Q: What does DFT (r2SCAN) give for Ga2 Hf1 Ru1 (space group #11)?
A: The unscreened plasma frequency is 3.84 eV, the square root of the mean-square Fermi velocity is 4.36 ×10⁵ m/s, the electrical resistivity times electron MFP is 16.4 ×10⁻¹⁶ Ω m², the minimum plasma frequency is 2.68 eV, the ωp,max is 4.55 eV and the ρ × λ (best axis) is 12.9 ×10⁻¹⁶ Ω m².

Task: estimate the DFT (r2SCAN) result for cubic thorium pyrophosphate.
Answer: bulk modulus B0 114 GPa

Task: estimate the DFT (r2SCAN) result for Al1 Ti1 V1 (space group #194).
Answer: occupation n_3d per Ti atom 2.9, occupied Ti 3d band centre relative to EF -1.53 eV, occupation n_3d per V atom 4.0, occupied V 3d band centre relative to EF -1.66 eV, occupation n_3p per Al atom 2.5 and occupied Al 3p band centre relative to EF -2.68 eV

Task: estimate the DFT (r2SCAN) result for CaNi2Sb (space group R-3m).
Answer: EFG tensor eigenvalue Vzz for Ca -3.14 ×10²¹ V/m², (Vxx − Vyy)/Vzz at the Ca site 0.00, magnitude of CQ(Ca) 3.10 MHz, highest Ca NQR frequency 0.664 MHz, EFG tensor eigenvalue Vzz for Ni 2.84 ×10²¹ V/m² and (Vxx − Vyy)/Vzz at the Ni site 0.00

Q: What does r2SCAN+rVV10 give for C11H15LaO10 (space group #2)?
A: The average electron effective mass is 8.60 m₀.

Task: estimate the r2SCAN+rVV10 result for Bi1 Br1 Fr4 (space group #15).
Answer: mean Bader charge on francium atoms 0.65 e, mean Bader charge on bismuth atoms -1.74 e and mean Bader charge on bromine atoms -0.85 e

Q: What does DFT (r2SCAN) give for Co1 Ir5 W2 (space group #38)?
A: The bandgap calculated with spin–orbit coupling (SOC) is 0.00 eV.

Task: estimate the DFT (r2SCAN) result for Ag1 Ga1 In1 Zr1 (space group #47).
Answer: ρλ along the worst axis 25.5 ×10⁻¹⁶ Ω m²

Task: estimate the DFT (r2SCAN) result for YAgAl (space group C2/m).
Answer: real part of the dielectric function at 633 nm -5.2 and ε″(633 nm) 13

Task: estimate the r2SCAN+rVV10 result for Cl9 Cs3 Pb2 Sn1 (space group #164).
Answer: average Bader volume of Cs 43.2 Å^3, average Bader volume of Pb 22.8 Å^3, average Bader volume of Sn 20.5 Å^3 and average Bader volume of Cl 36.0 Å^3

Task: estimate the r2SCAN+rVV10 result for C24H26Cl2CoN4O16 (space group P-1).
Answer: E_VBM − E_VBM(opposite spin) 0.46 eV and onset of opposite-spin states above the bottom of the conduction band 0.26 eV

Q: What does r2SCAN+U give for Ac3 Li1 Mn2 O9 (space group #164)?
A: The EFG tensor eigenvalue Vzz for Li is 0.028 ×10²¹ V/m², the (Vxx − Vyy)/Vzz at the Li site is 0.00, the magnitude of CQ(Li) is 0.027 MHz, the highest Li NQR frequency is 0.013 MHz, the EFG tensor eigenvalue Vzz for Mn is -0.35 ×10²¹ V/m² and the (Vxx − Vyy)/Vzz at the Mn site is 0.00.

Task: estimate the DFT (r2SCAN) result for Al4 Hf3 Pd2 (space group #12).
Answer: mean Bader charge on hafnium atoms 1.24 e, mean Bader charge on palladium atoms -2.52 e and mean Bader charge on aluminum atoms 0.33 e

Task: estimate the hybrid DFT (HSE06) result for C16H17N5O2 (space group Cc).
Answer: calculated Eg (direct) 3.71 eV and bandgap calculated with spin–orbit coupling (SOC) 3.68 eV

Q: What does DFT (r2SCAN) give for In2 Mg4 N1 (space group #141)?
A: The enthalpy of formation is -0.40 eV atom⁻¹.

Task: estimate the DFT (r2SCAN) result for Au12 Pd3 V1 (space group #123).
Answer: enthalpy of formation -0.07 eV atom⁻¹

Q: What does DFT (r2SCAN) give for Au1 C2 Ti4 (space group #63)?
A: The average interband contribution to Im(ε) in the 800–2500 nm range is 35.

Q: What does DFT (r2SCAN) give for Al2 Nb1 Zn1 (space group #119)?
A: The magnitude of CQ(Zn) is 10.7 MHz and the highest Zn NQR frequency is 3.21 MHz.

Q: What does DFT (r2SCAN) give for In7 Mg4 Zn1 (space group #164)?
A: The mean Bader charge on magnesium atoms is 1.39 e, the mean Bader charge on zinc atoms is -0.05 e and the mean Bader charge on indium atoms is -0.79 e.

Q: What does DFT (r2SCAN) give for Sc2 Si4 Zr3 (space group #14)?
A: The mean Bader charge on scandium atoms is 1.52 e, the mean Bader charge on zirconium atoms is 1.25 e and the mean Bader charge on silicon atoms is -1.70 e.

Task: estimate the DFT (r2SCAN) result for Cu1 K1 O6 P2 (space group #15).
Answer: EFG tensor eigenvalue Vzz for K -1.37 ×10²¹ V/m², (Vxx − Vyy)/Vzz at the K site 0.02, magnitude of CQ(K) 2.00 MHz, highest K NQR frequency 1.00 MHz, EFG tensor eigenvalue Vzz for Cu -9.04 ×10²¹ V/m² and (Vxx − Vyy)/Vzz at the Cu site 0.18

Task: estimate the r2SCAN+rVV10 result for Y6TeSe5 (space group C2/m).
Answer: EFG tensor eigenvalue Vzz for Te -1.19 ×10²¹ V/m² and (Vxx − Vyy)/Vzz at the Te site 0.44

Experimentally, Eu5 S12 Sn3 (Pmc21) has a volume of 22.83 Å³/atom (diffraction).
Q: What does DFT (r2SCAN) give for Eu5 S12 Sn3 (space group #26)?
A: The V/N is 23.1 A^3/atom.

Task: estimate the r2SCAN+U result for LiSrWF8 (space group I-4).
Answer: enthalpy of formation -3.27 eV atom⁻¹